- monoclinic ordered Sc0.5In0.5N in C2/m, monoclinic: WC calculated minimum vertical band gap 1.401 eV
- orthorhombic MgP2 in Pna2_1, orthorhombic: PBEsol calculated minimum vertical band gap 1.491 eV
- triclinic Ag2CuAsO4 in P1, triclinic: HISS calculated minimum vertical band gap 2.061 eV
- tetragonal cadmium silicon diphosphide in I-42d, tetragonal, at 0.5 GPa: HSE06 calculated minimum vertical band gap 2.018 eV; vs lab value: CdSiP2 (I-42d) at ambient pressure: smallest direct gap = 2.65 eV (298 K)
- cubic zinc aluminum telluride in Fd-3m, cubic: HSE06 calculated minimum vertical band gap 1.396 eV
- Hg3ZnSTe3 in R3m, +2.4% biaxial strain in the (11-20) plane, other dimensions held: mBJ calculated minimum vertical band gap 0.525 eV
- Cu3NbS2Te2 in Cmm2: LDA calculated minimum vertical band gap 1.441 eV
- cubic K2ScO6Cl in Fm-3m, cubic: SCAN+rVV10 calculated minimum vertical band gap 0.891 eV
- CdS in P42/mnm, -3.6% uniaxial strain along [110], other dimensions held: DD-r2SCANH+SOC calculated minimum vertical band gap 2.872 eV; vs lab value: unstrained CdS (P63mc): band gap = 2.5 eV (298 K)
- Rb2PdC2 in P-3m1: GW (G0W0@HSE06) calculated minimum vertical band gap 2.799 eV; vs lab value: smallest direct gap = 2.77 eV (powder, diffuse reflectance)
- rhombohedral TiAs2S6 in R3, rhombohedral, +0.75% equibiaxial strain in (0001): r2SCANh+SOC calculated minimum vertical band gap 2.252 eV
- Li2SrPbBi2 in P-3m1: r2SCAN+D3(BJ) calculated minimum vertical band gap 0.503 eV
- rhombohedral Y2LuAlO6 in R-3, rhombohedral, -2% equibiaxial strain in (10-10): r2SCAN0+SOC calculated minimum vertical band gap 6.887 eV
- hexagonal calcium zinc oxysulfide in P6_3mc, hexagonal, uniaxially strained by -0.75% along [11-20]: SCAN+rVV10 calculated minimum vertical band gap 3.362 eV; vs lab value: unstrained CaZnOS (P63mc): band gap = 4.27 eV (powder, diffuse reflectance)
- monoclinic Pb6SSe5 in C2/m, monoclinic, -1% equibiaxial strain in (100): HSE06 calculated minimum vertical band gap 0.760 eV, E(ε) − E(0) 1.425 meV per atom, average in-plane normal stress (+ tensile, − compressive) -0.794 GPa
- Au2HPS4 in P1, +3% biaxial strain in the (001) plane: r2SCAN+D3(BJ) calculated minimum vertical band gap 2.262 eV